Simulation summary

| Compound | Space group | System | Method | Remark | Result | measured |
|---|---|---|---|---|---|---|
| hexagonal InGaSSe | No. 187 | - | HSE06 | - | calculated band gap 1.62 eV | - |
| hexagonal PbSiC₂ | No. 187 | - | rev-vdW-DF2 | - | volume 18.3 Å³/atom | - |
| trigonal MgCd₂Zn₃Se₆ | No. 157 | under uniaxial strain of -1.2% in the [11̄00] direction | HSE06@PBE | - | calculated band gap 2.14 eV | - |
| tetragonal LaLuAl₂O₆ | No. 121 | under uniaxial strain of +2% in the [110] direction | r2SCAN0+D4 | - | calculated band gap 6.51 eV | - |
| spinel Y₂CdS₄ | No. 227 | P = 1 GPa | r2SCAN | - | static dielectric constant 12.7 | - |
| TiO2 | P42/mnm | on the lattice of SnO2 | PET-OMat-S (machine-learned potential) | - | shear modulus (Hill average) 68.57 GPa; Young's modulus (Hill average) 159.1 GPa; elastic constant C11 119.1 GPa; elastic constant C12 13.69 GPa; elastic constant C13 77.39 GPa; elastic constant C33 239.3 GPa | unstrained TiO2 (P42/mnm): C33 484 GPa (single crystal, 300 K); unstrained TiO2 (rutile, P42/mnm): shear modulus 115 GPa, Young's modulus 283 GPa (ceramic), C11 271.4 GPa (single crystal, 298 K, adiabatic), C12 180 GPa (single crystal), C13 149.6 GPa (single crystal, 298 K, adiabatic) |
| rhombohedral SbInSe₂Te | No. 160 | - | PBE+D3(BJ) | - | bulk modulus 36 GPa | - |
| monoclinic Ge₂STe | No. 8 | under uniaxial strain of +2.4% in the [100] direction | PBEsol | doubtful | hole mass (harmonic mean over directions) 0.099 m_e | - |
| trigonal Al₄ZrC₄ | No. 164 | - | PBEsol | - | density of states within about 0.4 eV of the Fermi level 0.119 states/eV per atom | - |
| monoclinic Hg₅Se₂Te₃ | No. 5 | - | PBE | - | shortest distance from Hg to its first shell of neighbours 2.720 Å; longest distance from Hg to its first shell of neighbours 2.887 Å | - |
| rhombohedral Sc₃Al₂N₅ | No. 166 | under uniaxial strain of -0.75% in the [112̄0] direction | PBEsol | - | calculated band gap 0.40 eV | - |
| KBa4Sb3O | I4/mcm | - | PBE | - | volume 37.1 Å³/atom | - |
| rhombohedral RbNdTe₂ | No. 166 | - | PBE | - | density of states within about 0.2 eV of the Fermi level 1.274 states/eV per atom; mean Fermi velocity 0.848 10⁵ m/s; spin polarisation near the Fermi level 99.85 %; largest spin moment on one atom 3.209 μB | - |
| tetragonal zirconia | - | under uniaxial strain of +3% in the [110] direction | LDA | - | volume 11.0 Å³/atom | unstrained ZrO2 (P42/nmc): volume 11.16 Å³/atom (diffraction) |
| copper (Cu) | - | - | PET-OMat-S (machine-learned potential) | - | bulk modulus 145 GPa | bulk modulus 140 GPa (cold-drawn) |
| orthorhombic CaMgAsCl | No. 25 | - | SevenNet-0 (machine-learned potential) | - | bulk modulus 38 GPa | - |